We ran LDA on Ge7S5SeTe (space group R3m, rhombohedral) and found that its volume is 20.2 Å³/atom.
We ran r²SCAN on Ni2PtGe3 (space group P4/mmm, tetragonal) and found that its volume is 13.7 Å³/atom.
When SrV2O6 (space group C2/m) is calculated with MACE-MPA-0 (machine-learned potential), the volume is 17.6 Å³/atom. In experiments on SrV2O6 (Pnma), the volume is 12.49 Å³/atom (diffraction).
We ran r²SCAN on MgGeO3 (magnesium metagermanate) (space group C2/m, monoclinic) and found that its volume is 10.8 Å³/atom. As measured, MgGeO3 (C2/c) has a volume of 10.88 Å³/atom (293 K, diffraction).
When SiSeS (space group P2/m, monoclinic) is calculated with rVV10, the volume is 20.5 Å³/atom.
When Sc4Ca3O9 (space group R-3, rhombohedral) is calculated with r2SCAN+rVV10, the volume is 12.9 Å³/atom.
When Sr2BaSiO5 (space group Fmmm, orthorhombic) is calculated with r2SCAN+D3(BJ), the volume is 15.0 Å³/atom.
When Ta3W2Mo (space group P4/mmm) is calculated with rev-vdW-DF2, the volume is 16.7 Å³/atom.
When P2O2Te (space group I4/mmm, tetragonal) is calculated with r²SCAN, the volume is 14.3 Å³/atom.
When SrPd (space group R-3m) is calculated with r²SCAN, the volume is 34.1 Å³/atom.
When ZrAuIn (space group F-43m) (-0.75% biaxial strain in the (111) plane) is calculated with PET-OMat-S (machine-learned potential), the volume is 22.7 Å³/atom.
We ran optB88-vdW on ordered W0.375Mo0.625 (space group P4/mmm, tetragonal) and found that its volume is 15.9 Å³/atom.